boron nitride (BN) (space group No. 194) | DFT (PBE) | calculated electronic band gap: 1.51 eV [experiment: BN (hexagonal, P63/mmc): band gap = 5.8 eV (298 K)]
beta-sodium azide, -1.6% biaxial strain in the (0001) plane | r2SCAN+rVV10 | average volume per atom: 13.5 Å^3/atom
CaCrO4 (space group I41/amd) | DFT-LDA (remark: doubtful: it includes the strain energy of another functional's geometry) | formation enthalpy: -2.78 eV per atom [experiment: formation enthalpy = -1379 kJ/mol (tetragonal)]
Ag2AlY (space group No. 225) | LAK | average volume per atom: 20.8 Å^3/atom
ordered Zr0.75Hf0.25N (space group No. 65) | r2SCAN meta-GGA | formation enthalpy: -1.93 eV per atom
D022 vanadium trialuminide, -2.4% uniaxial strain along [110], other dimensions held | DFT-LDA | mean Fermi velocity ⟨vF⟩: 2.155 10⁵ m/s
In2N4ScY (space group No. 99) | DFT (PBE) | electron band mass: 0.30 m_e
rock-salt yttrium monosulfide, +0.8% biaxial strain in the (001) plane | LDA (VWN) | DOS within ~0.2 eV of EF: 0.445 states/eV per atom | mean Fermi velocity ⟨vF⟩: 8.869 10⁵ m/s
O8P2ScY (space group No. 119) | DFT-LDA | formation enthalpy: -3.28 eV per atom
fluorite-type PtSn2 (space group No. 225) | r2SCAN meta-GGA | average volume per atom: 22.7 Å^3/atom [experiment: volume = 22.19 Å³/atom (diffraction)]
carbon (C) (space group No. 227), at 6 GPa | LDA (VWN) | calculated electronic band gap: 4.16 eV [experiment: C (diamond, Fd-3m) at ambient pressure: band gap = 5.5 eV]
C2HfNb (space group No. 166), on the lattice of HfZrC2 | DFT (PBEsol) | ρλ perpendicular to the c-axis: 11.41 10⁻¹⁶ Ω m² | ρ0λ along c: 10.11 10⁻¹⁶ Ω m²
CMo2N2Nb (space group No. 107) | SevenNet-l3i5 (machine-learned potential) (remark: doubtful: it relaxed to a cell whose proportions differ from the given one's by over 8%) | average volume per atom: 11.4 Å^3/atom
CdTi2 (space group No. 139) | PET-OMAD-S (machine-learned potential) (remark: without LO-TO splitting) | highest-frequency Γ mode without LO–TO splitting: 286 cm-1
cubic antiperovskite potassium auride oxide | r2SCAN meta-GGA | average volume per atom: 28.6 Å^3/atom [experiment: volume = 28.78 Å³/atom (diffraction)]
LaHg (space group R-3m) | DFT (PBEsol) | calculated electronic band gap: 0.00 eV